Benchmark for YbMg2Bi2 (P-3m1)

### Lattice constant a
| source | value | notes |
|---|---|---|
| DFT (PBE) | 4.768 Å | calculated |
| lab | 4.732 Å | CaAl2Si2 type, trigonal, 300 K, neutron powder diffraction |
| lab | 4.732 Å | single crystal, single-crystal X-ray diffraction at 200 K |
| lab | 4.726 Å | 173 K, diffraction |

### Mean speed of sound
| source | value | notes |
|---|---|---|
| r2SCAN+rVV10 | 2.15 km/s | calculated |
| lab | 1.995 km/s | polycrystal, 95% dense, 295 K, sing-around ultrasonic |

### Volume
| source | value | notes |
|---|---|---|
| r2SCAN+rVV10 | 29.21 Å³/atom | calculated |
| SevenNet-0 (machine-learned potential) | 30.77 Å³/atom | calculated |
| DFT (PBE) | 30.14 Å³/atom | calculated |
| r2SCAN meta-GGA | 29.69 Å³/atom | calculated |
| lab | 29.57 Å³/atom | 173 K, diffraction |